First-principles data

Within r2SCAN, an AlFe4Ti2Sb(112) slab in P4/mmm, No. 123 (no spin) is found to have a WF of 4.39 eV.
Within r2SCAN+rVV10, Co2KSb2 in I4/mmm, No. 139 is found to have a V/N of 23.4 Å^3/atom.
Zn3N2 in R-3m was studied in HSE06, where its theoretical minimum direct band gap equals 0.28 eV. In the lab, Zn3N2 (cubic anti-bixbyite, Ia-3) shows a band gap of 1.15 eV (film, optical transmittance and reflectance).
SrBaAs in R3m, No. 160 was studied in vdW-DF-cx, where its V/N equals 45.0 Å^3/atom.
Ta2O5 in Pmmn, No. 59 was studied in HSE06, where its formation enthalpy equals -2.94 eV atom⁻¹. Measurements on Ta2O5 (β) find a formation enthalpy of -489 kcal/mol (powder, 298.15 K, combustion bomb calorimetry).
Mg7ThB16 in P6/mmm, No. 191 was studied in r2SCAN, where its bulk modulus equals 152 GPa.
VTaO5 in Pnma, No. 62 was studied in r2SCAN+U+rVV10, where its bulk modulus equals 118 GPa.
Zn3Ir3Co2 in P-6m2, No. 187 was studied in r2SCAN, where its maximum magnetic moment on an individual atom equals 2.15 μB, its magnetization equals 0.60 T, its abs((N_↑ − N_↓)/(N_↑ + N_↓)) at E_F equals 26 % and its energy by which FM order is favored over the best competing order equals 14 meV per magnetic atom.
Within r2SCAN+U, OsNi7O8 in Fmm2, No. 42 is found to have a ρ of 8.02 g/cm^3 and a DOS(E_F) of 0.154 per eV per atom.
Zn8MgCu15BiGe7S32 in P-4, No. 81 was studied in r2SCAN, where its bulk modulus equals 79 GPa.
Within r2SCAN, a Zn3B2O6(01-12) slab in R-3c, No. 167 is found to have a surface formation energy of 0.60 J/m2.
Within r2SCAN+rVV10, NaHf4AlSb2N2 in P63/mmc is found to have a net spin moment of 0.00 μ_B/atom.
pyrochlore Mn2Y2O7 was studied in r2SCAN, where its bulk modulus equals 211 GPa.
Ba8MgMn3O12 in Pm was studied in r2SCAN+U, where its ρ equals 5.81 g/cm^3 and its decomposition energy (negative if stable) equals 48 meV/atom.
Within r2SCAN, Au4Li3 in R-3, No. 148 is found to have a formation enthalpy of -0.48 eV atom⁻¹.
Within r2SCAN, YAl15N16 in Pmm2 is found to have a decomposition energy (negative if stable) of 99 meV/atom.
Within r2SCAN, BeKN in Cmce, No. 64 is found to have a ρ of 2.54 g/cm^3, a decomposition energy (negative if stable) of 86 meV/atom and an atomization energy per atom of 3.77 eV atom⁻¹.
Ti10RbO3N8 in R-3m, No. 166 was studied in r2SCAN+rVV10, where its net spin moment equals 0.00 μ_B/atom.
Within r2SCAN, Ta3InS6 in P-62m, No. 189 is found to have a V/N of 22.8 Å^3/atom.
Within HSE06, lithium niobate-type TiMgO3 is found to have a V/N of 10.1 Å^3/atom. In the lab, TiMgO3 (R-3) shows a volume of 10.25 Å³/atom (diffraction).
Within r2SCAN+U, a Mo3Rh2O12(01-12) slab in R-3, No. 148 (on: anion) is found to have an anion-site hydrogen adsorption energy ΔE_ads of -0.74 eV.
Within r2SCAN, a BiP7(210) slab in P213, No. 198 (remark: perhaps lowered by a distortion) is found to have a surface formation energy of 0.25 J/m2.
Within r2SCAN+rVV10, SbTeF7 in P1 is found to have a bulk modulus of 21 GPa.
Within HSE06, Zn2KCsO3 in Cm, No. 8 is found to have a formation enthalpy of -1.34 eV atom⁻¹.
Within r2SCAN, rhombohedral NiLaO3 is found to have a bulk modulus of 186 GPa. Experiment gives it a bulk modulus of 188 GPa (powder, room-temperature measurement).
Nb4Ba2O7 in I4/mmm, No. 139 was studied in r2SCAN, where its rigidity modulus equals 49 GPa and its Young's modulus equals 124 GPa.
a PdRaSi(201) slab in P213, No. 198 was studied in PBEsol, where its surface formation energy equals 0.92 J/m2.
Y8HfN8F2 in C2/m was studied in r2SCAN+rVV10, where its rigidity modulus equals 111 GPa and its Young's modulus equals 267 GPa.
Within r2SCAN, a FeTcTi2(10-17) slab in R-3m, No. 166 is found to have a surface formation energy of 2.76 J/m2.
Within r2SCAN, the (100) surface of Ti2TaMoC4 in I-4m2 is found to have a WF of 3.78 eV.
Within r2SCAN, VCr2FeMgLiO8 in C2/m, No. 12 (remark: the magnetic order is undecided) is found to have a maximum magnetic moment on an individual atom of 3.88 μB and a magnetization of 0.00 T.
Within the study of doping limits (r2SCAN, against HSE06's band edges), Sn12Ge4Si in Fd-3m, No. 227 is found to have a p-type doping limit above the VBM of -0.18 eV and an n-type Fermi-level limit below E_C of -1.05 eV.